Computed values

| Formula | Symmetry | experiment | Functional | Remark | Formation energy [eV per atom] |
|---|---|---|---|---|---|
| InSiTe3 | P-31m | - | DFT-r2SCAN | doubtful: it includes the strain energy of another functional's geometry | -0.30 |
| SnSrSSe | Pmm2 | - | DFT-r2SCAN | - | -1.42 |
| ZrIr2In | Fm-3m | - | DFT-r2SCAN | - | -0.65 |
| VSi | P2_13 | - | DFT (LDA) | - | -0.51 |
| TaScB4 | Immm | - | DFT-r2SCAN | - | -0.95 |
| RhCa2Si | Amm2 | - | DFT-HSE06 | doubtful: it includes the strain energy of another functional's geometry | -0.63 |
| RhMgKH6 | F-43m | - | mBEEF | - | -0.24 |
| Zr3ScCd4 | I4mm | - | MACE-MPA-0 (machine-learned potential) | - | -0.14 |
| Al3CuPd2 | P-3m1 | - | MACE-MPA-0 (machine-learned potential) | - | -0.66 |
| BiAlBa2O6 | Fm-3m | - | vdW-DF2 | - | -2.52 |
| ZnAgCuSiSTe3 | P1 | - | DFT-r2SCAN | - | -0.29 |
| Cd3Hg2Te5 | R3m | - | N12 | - | -0.29 |
| Nb2ZrC | Cmmm | - | r2SCAN+SOC | - | -0.47 |
| Ir4YMg | F-43m | - | rVV10 | - | -0.54 |
| HfPd | P21/m | HfPd (Cmcm): formation enthalpy -134.8 kJ/mol (high-temperature mixing calorimetry at 1400 K) | r2SCAN+SOC | doubtful: it includes the strain energy of another functional's geometry | -0.69 |
| YLuTa2O8 | C2 | - | MACE-MPA-0 (machine-learned potential) | - | -3.44 |
| Ga2SrO4 | P2_1/m | - | WC | doubtful: it includes the strain energy of another functional's geometry | -2.25 |
| SnHf2N MAX phase | P6_3/mmc | - | MS-B86bl | - | -1.02 |
| TiLiNO | Pmmn | - | DFT-r2SCAN | - | -2.29 |
| MgB2GeN4 | I-42m | - | DFT (LDA) | doubtful: it includes the strain energy of another functional's geometry | -0.80 |
| LiBa2AgAs2 | P-6m2 | - | OFR2 | - | -0.99 |
| Pb3Sn2HgTe6 | C2/m | - | MACE-MPA-0 (machine-learned potential) | - | -0.32 |
| Al5MoTi2 | Pmmm | - | MS-PBEl | - | -0.35 |
| ZnGeSe2 | P3m1 | - | r2SCAN+rVV10 | - | -0.45 |
| Cd4ZnBeS6 | Cm | - | SG4 | doubtful: it includes the strain energy of another functional's geometry | -0.65 |
| GaInSSe | C2/m | - | rVV10 | - | -0.52 |
| TaGa | Cmcm | - | BEEF-vdW | - | -0.15 |
| MoW2Ta | Imm2 | - | DFT (LDA) | - | -0.10 |
| AlW5N6 | P3m1 | - | rMS-RPBEl | - | -0.03 |
| Zr2Si3C5 | I-4m2 | - | MACE-MPA-0 (machine-learned potential) | - | -0.07 |
| Cu4CdS4Se | R3m | - | DFT-PBEsol | - | -0.23 |
| Ba2AgSb | Fm-3m | - | DFT-PBEsol | - | -0.72 |